According to r²SCAN+rVV10 with HSE06 band edges, Fd-3m Si(100) on Fm-3m HoN(100) (remark: 4f levels left out) has a valence band offset (film relative to the substrate) of 0.643 eV and a conduction band offset (film relative to the substrate) of 0.929 eV.

According to r²SCAN+rVV10, a film of hexagonal YSi2(10-11) on InGaN2(100) [wurtzite (11-20)], fit 2 (remark: this method failed a lab check: work of separation) has a work of separation (WoS) of 1.91 J m-2.

At the r²SCAN+rVV10 with HSE06 band edges level, the AgTcO4(001)/triclinic HfZrO4(001) [baddeleyite (001)] interface shows a valence band offset (film relative to the substrate) of 0.155 eV and a conduction band offset (film relative to the substrate) of -2.70 eV.

According to r2SCAN meta-GGA, BeAl2O4 (Pnma) has a mean atomic volume of 8.1 Å3/atom. Measurements on BeAl2O4 (Pnma) find a volume of 8.14 Å³/atom (diffraction).

According to r²SCAN+rVV10, Pna21 CdP2(100) on I41/a CaWO4(001) has a work of separation (WoS) of 0.597 J m-2, a shortest nearest-neighbor distance across the interface of 2.49 angstrom and an interface dipole potential step ΔV of 0.199 eV.

At the r²SCAN+rVV10 with HSE06 band edges level, a bilayer with ZrS2 on top of MoTeSe (remark: this method failed a lab check: barrier for holes) shows a valence band offset (bottom layer relative to the top layer) of 1.13 eV.

At the r²SCAN+rVV10 with HSE06 band edges level, the CaTiO3(010)/Ca2GeO4(010) interface shows a valence band offset (film relative to the substrate) of 0.101 eV and a conduction band offset (film relative to the substrate) of -1.43 eV.

At the r2SCAN meta-GGA level, a film of Pb on InAs(001) shows an interface energy E_int of 0.465 J m-2.